{"compound": "PNTe", "space_group": "No. 63", "method": "r2SCAN+rVV10", "magnetization M [Bohr magnetons per atom]": 0.00}
{"compound": "CuAuCdO", "space_group": "No. 129", "method": "DFT (r2SCAN)", "magnetization M [Bohr magnetons per atom]": 0.00}
{"compound": "HfFe", "space_group": "Cmcm", "system": "(010) surface", "method": "DFT (r2SCAN)", "γ_surf [J/m^2]": 1.69}
{"compound": "NdCuO3", "space_group": "R-3c", "method": "hybrid DFT (HSE06)", "formation energy per atom [eV/atom]": -1.95}
{"compound": "Sr₂CdO₃", "space_group": "No. 164", "method": "r2SCAN+rVV10", "D_calc [g cm⁻³]": 6.03, "energy relative to competing phases [meV/atom]": 19, "cohesion energy [eV/atom]": 4.74}
{"compound": "Nb₅N₄", "space_group": "No. 150", "method": "DFT (r2SCAN)", "calculated band gap E_g [eV]": 0.00, "experiment": "NbN0.80 (alloy): band gap 0 eV (metallic, no gap)"}
{"compound": "TeS4O14", "space_group": "P21/c", "method": "r2SCAN+D4", "K_0 [GPa]": 18}
{"compound": "BiCr2O5", "space_group": "P212121", "method": "hybrid DFT (HSE06)", "calculated E_g (direct) [eV]": 2.73}
{"compound": "LaSc₃S₆", "space_group": "No. 14", "system": "without spin polarization", "method": "r2SCAN+rVV10", "formation energy per atom [eV/atom]": -2.32}
{"compound": "PbBiTe₃", "space_group": "No. 148", "system": "(112̄6)-oriented surface", "method": "r2SCAN+rVV10", "γ_surf [J/m^2]": 0.25}
{"compound": "IrMo3Te5", "space_group": "P-1", "method": "DFT (r2SCAN)", "magnetization M [Bohr magnetons per atom]": 0.00}
{"compound": "Sb₂Po₂Te", "space_group": "No. 12", "method": "r2SCAN+rVV10", "magnetization M [Bohr magnetons per atom]": 0.00}
{"compound": "copper peroxide", "space_group": "No. 205", "method": "r2SCAN+U", "atomic volume [Å³/atom]": 9.0, "experiment": "CuO2 (Fmmm): volume 18.93 Å³/atom (diffraction)"}
{"compound": "Fe₂Ni", "space_group": "No. 139", "method": "DFT (PBEsol)", "calculated band gap E_g [eV]": 0.00}
{"compound": "Ta4Si", "space_group": "C2/m", "method": "DFT (r2SCAN)", "atomic volume [Å³/atom]": 17.2}
{"compound": "Sr₅P₃", "space_group": "No. 166", "method": "DFT (r2SCAN)", "D_calc [g cm⁻³]": 3.53, "cohesion energy [eV/atom]": 3.53, "density of states at the Fermi energy [per eV per atom]": 0.253}
{"compound": "Mg₄Si", "space_group": "No. 87", "method": "DFT (r2SCAN)", "magnetization M [Bohr magnetons per atom]": 0.00}
{"compound": "LiCa₃RuO₆", "space_group": "No. 167", "method": "DFT (r2SCAN)", "D_calc [g cm⁻³]": 4.11, "energy relative to competing phases [meV/atom]": -31, "cohesion energy [eV/atom]": 5.35}
{"compound": "Sc2S3", "space_group": "C2/m", "method": "r2SCAN+rVV10", "D_calc [g cm⁻³]": 2.94, "energy relative to competing phases [meV/atom]": -109, "cohesion energy [eV/atom]": 5.74, "experiment": "Sc2S3 (Fddd): density 2.897 g/cm³ (directly measured density), cohesive energy 5.71 eV per atom (heats of formation)"}
{"compound": "Cu₂FeSc₃O₇", "space_group": "No. 160", "method": "r2SCAN+U", "stabilisation energy of the lowest-energy order found (collinear or non-collinear) with respect to the candidate's own magnetic order [meV per magnetic atom]": 18.5, "energy gain of noncollinear order at fixed geometry [meV per magnetic atom]": 21.8, "angle between the nearest non-collinear spins [degrees]": 120, "noncollinear stabilization energy relative to the most stable collinear configuration [meV per magnetic atom]": 16.8, "energy lowering from the most stable planar or collinear to a non-coplanar spin structure [meV per magnetic atom]": 0.0, "energy of the FM state above the lowest magnetic order (collinear or noncollinear) [meV per magnetic atom]": 260}
{"compound": "NaHgAs", "space_group": "No. 129", "method": "DFT (r2SCAN)", "atomic volume [Å³/atom]": 23.9}
{"compound": "MnCoNi2Ge2", "space_group": "P-3m1", "method": "DFT (r2SCAN)", "atomic volume [Å³/atom]": 12.2}
{"compound": "wurtzite-derived beryllium silicon nitride", "method": "hybrid DFT (HSE06)", "formation energy per atom [eV/atom]": -1.31}
{"compound": "MnZr₃N₅", "space_group": "No. 12", "method": "DFT (r2SCAN)", "maximum magnetic moment on an individual atom [μB]": 3.44, "saturation magnetization [T]": 0.00, "unsigned degree of spin polarisation at E_F [%]": 0.00, "ferromagnetic stabilization energy relative to the lowest competing magnetic order [meV per magnetic atom]": -99}
{"compound": "LiCaNb₃O₆", "space_group": "No. 188", "method": "DFT (r2SCAN)", "calculated band gap E_g [eV]": 1.67}
{"compound": "Mn₂C", "space_group": "No. 58", "system": "(111)-oriented surface", "method": "DFT (r2SCAN)", "γ_surf [J/m^2]": 2.09}
{"compound": "BaIn₂ZrSe₆", "space_group": "No. 2", "method": "DFT (r2SCAN)", "D_calc [g cm⁻³]": 4.77, "energy relative to competing phases [meV/atom]": 59, "cohesion energy [eV/atom]": 4.07, "density of states at the Fermi energy [per eV per atom]": 0.17}
{"compound": "Y₂MnBBi", "space_group": "No. 63", "method": "r2SCAN+rVV10", "D_calc [g cm⁻³]": 6.75, "energy relative to competing phases [meV/atom]": 92, "cohesion energy [eV/atom]": 4.80, "density of states at the Fermi energy [per eV per atom]": 0.64}
{"compound": "KFe₂(HSeO₃)(SeO₃)₃", "space_group": "No. 3", "method": "r2SCAN+U", "atomic volume [Å³/atom]": 14.0}
{"compound": "YNb₃O₆", "space_group": "No. 155", "method": "DFT (r2SCAN)", "D_calc [g cm⁻³]": 6.02, "energy relative to competing phases [meV/atom]": -23, "cohesion energy [eV/atom]": 7.03}
{"compound": "HgSiS2F6", "space_group": "P-1", "method": "HSEsol", "atomic volume [Å³/atom]": 15.0}
{"compound": "Cu₃PSe₂S₂", "space_group": "No. 31", "method": "r2SCAN+rVV10", "D_calc [g cm⁻³]": 4.99, "energy relative to competing phases [meV/atom]": 19, "cohesion energy [eV/atom]": 3.71}